First-principles data

YPt2Ga2 [I4/mmm] by PET-OMat-S (machine-learned potential) (remark: without LO-TO splitting) => highest zone-center phonon 267 cm-1
Cd3HgS3Se [P3m1] by PBE (remark: without LO-TO splitting) => highest zone-center phonon 276 cm-1
rock-salt barium sulfide [Fm-3m, cubic], +2% uniaxial strain along [110] by PBEsol (remark: without LO-TO splitting) => highest zone-center phonon 151 cm-1 [measured: unstrained BaS (Fm-3m): highest zone-centre phonon 150 cm⁻¹ (infrared reflection TO mode)]
Ge1 Si2 Sn1 [P3m1, trigonal] by PBE (remark: without LO-TO splitting) => highest zone-center phonon 368 cm-1
perovskite cesium calcium chloride by PBEsol (remark: without LO-TO splitting) => highest zone-center phonon 267 cm-1
L12 TaRh3 [Pm-3m, cubic] by PET-MAD-S 1.6 (machine-learned potential) (remark: without LO-TO splitting) => highest zone-center phonon 217 cm-1
Cd1 O2 Zn1 [P3m1, trigonal], on the lattice of MgZnO2 by r2SCAN+rVV10 (remark: without LO-TO splitting) => highest zone-center phonon 663 cm-1
As3 Au1 In3 P1 [Amm2, orthorhombic] by SevenNet-l3i5 (machine-learned potential) (remark: without LO-TO splitting) => highest zone-center phonon 286 cm-1
Co5 Ni4 Pt1 [P3m1, trigonal] by PET-OMat-S (machine-learned potential) (remark: without LO-TO splitting) => highest zone-center phonon 289 cm-1
Sb2Se2Te [R3m], +3% biaxial strain in the (0001) plane, other dimensions held by PBE+D3(BJ) (remark: without LO-TO splitting) => highest zone-center phonon 179 cm-1
rock-salt calcium oxide, at 3 GPa by rigid-ion Morse (force field) (remark: without LO-TO splitting) => highest zone-center phonon 415 cm-1 [measured: CaO (Fm-3m) at ambient pressure: highest zone-centre phonon 295 cm⁻¹ (infrared dielectric response)]
LiAlCl4 [P-42c] by PBEsol (remark: without LO-TO splitting) => highest zone-center phonon 506 cm-1 [measured: LiAlCl4 (orthorhombic oP12, defect wurtz-stannite type, Pmn21): highest zone-centre phonon 523 cm⁻¹ (powder, FT-Raman)]
N3 Ta2 Ti1 [P-6, hexagonal] by PET-OMat-S (machine-learned potential) (remark: without LO-TO splitting) => highest zone-center phonon 668 cm-1
rock-salt gallium nitride by PBE (remark: without LO-TO splitting) => highest zone-center phonon 213 cm-1 [measured: GaN (F-43m): highest zone-centre phonon 552 cm⁻¹]
CuZn2O3 [I-4m2] by MACE-MPA-0 (machine-learned potential) (remark: without LO-TO splitting) => highest zone-center phonon 473 cm-1
ZrGeSi2O8 [P3m1] by rigid-ion Morse (force field) (remark: without LO-TO splitting) => highest zone-center phonon 1161 cm-1
Mo1 Ru1 [P-6m2, hexagonal] by PBE (remark: without LO-TO splitting) => highest zone-center phonon 153 cm-1
PZT 50/50 [Pmm2, orthorhombic] by r2SCAN (remark: without LO-TO splitting) => highest zone-center phonon 729 cm-1
Mo2 S3 Te1 [P3m1, trigonal], +1.5% uniaxial strain along [0001], other dimensions held by PET-OMat-S+D3(BJ) (machine-learned potential) (remark: without LO-TO splitting) => highest zone-center phonon 448 cm-1
As1 In2 Sb1 [P-4m2, tetragonal], +3% uniaxial strain along [001] by WC (remark: without LO-TO splitting) => highest zone-center phonon 204 cm-1
hafnium titanate [F-43m, cubic] by PBE (remark: without LO-TO splitting) => highest zone-center phonon 971 cm-1
Se7 Te1 W2 Zr2 [P3m1, trigonal] by GFN1-xTB (tight binding) (remark: doubtful: it relaxed to a cell whose proportions differ from the given one's by over 8%; without LO-TO splitting) => highest zone-center phonon 271 cm-1
cubic Ag2O [Pn-3m], +1.6% biaxial strain in the (001) plane, other dimensions held by LDA (remark: without LO-TO splitting) => highest zone-center phonon 569 cm-1 [measured: unstrained Ag2O (Pn-3m): highest zone-centre phonon 540 cm⁻¹ (powder, 300 K, far-infrared absorption)]
Pb2 Se1 Te1 [R-3m, rhombohedral], +0.5% biaxial strain in the (0001) plane by PET-OMat-S (machine-learned potential) (remark: without LO-TO splitting) => highest zone-center phonon 118 cm-1
hcp silver by PBEsol (remark: without LO-TO splitting) => highest zone-center phonon 178 cm-1
Ag2 Mn1 N2 [P-3m1, trigonal] by SevenNet-l3i5 (machine-learned potential) (remark: without LO-TO splitting) => highest zone-center phonon 536 cm-1
Mo1 N4 Ti4 V3 [Pmm2, orthorhombic] by PET-MAD-S 1.6 (machine-learned potential) (remark: without LO-TO splitting) => highest zone-center phonon 732 cm-1
O3-NaVS2 [R-3m, rhombohedral], on the lattice of NaCrS2 by PBEsol (remark: without LO-TO splitting) => highest zone-center phonon 308 cm-1
Ba1 Ge2 O6 Sr1 [P4/mmm, tetragonal] by MACE-MPA-0 (machine-learned potential) (remark: without LO-TO splitting) => highest zone-center phonon 617 cm-1
L12 ScGa3 by PBEsol (remark: without LO-TO splitting) => highest zone-center phonon 255 cm-1
Ba2 O6 Pb1 Zr1 [P4/mmm, tetragonal] by SevenNet-l3i5+D3(BJ) (machine-learned potential) (remark: without LO-TO splitting) => highest zone-center phonon 663 cm-1
WTeSe, sheet by Stillinger-Weber (force field) (remark: without LO-TO splitting) => highest zone-center phonon 339 cm-1